DFT results

monoclinic MgZn2O3 (space group C2), C2 atomic arrangement with 50% mixed pairs; PBE; calculated band gap 1.4 eV; vs experiment: MgZn2O3 (alloy, P63mc): band gap = 3.99 eV (film, optical transmission)
LiCuS (space group P63/mmc), +3% biaxial strain in the (0001) plane; PET-OMat-S+D3(BJ) (machine-learned potential) (remark: doubtful: it relaxed to a cell whose proportions differ from the given one's by over 8%); V/N 14 Å³ per atom
monoclinic VHfNbO6 (space group Cm), lattice parameters set to VTiNbO6 values; PBE; calculated band gap 0.0 eV
MnCoNi (space group I4mm); PBEsol; formation energy per atom 0.1 eV/atom
monoclinic BiSbSeTe2 (space group P21/m), +1.6% biaxial strain parallel to (010); SevenNet-0+D3(BJ) (machine-learned potential) (remark: without LO-TO splitting); ω_max(Γ) 167 cm^-1
monoclinic Si11C (space group Pm); r²SCAN; V/N 18 Å³ per atom
tetragonal LaRu2Ge2 (space group I4/mmm), +1% biaxial strain parallel to (110); PBE; V/N 20 Å³ per atom
hexagonal LuV6Si6 (space group P6/mmm); PBE; V/N 15 Å³ per atom
trigonal MoTaC2 (space group P-3m1); PBE+SOC; average DOS within approximately ±0.2 eV of the Fermi level 0.583 states/eV per atom; average band velocity magnitude at E_F 3.808 10⁵ m/s
orthorhombic TaNbBi2 (space group Imm2); LDA; bulk modulus K 132 GPa
orthorhombic MnCoPt3Ni3 (space group Pmm2); PET-OMat-S (machine-learned potential) (remark: without LO-TO splitting); ω_max(Γ) 245 cm^-1
Mn4N (space group Pm-3m), +1.2% biaxial strain in the (111) plane; PET-OMat-S (machine-learned potential); strain energy per atom 2.930 meV/atom; mean in-plane normal stress in the tension-positive convention 3.602 GPa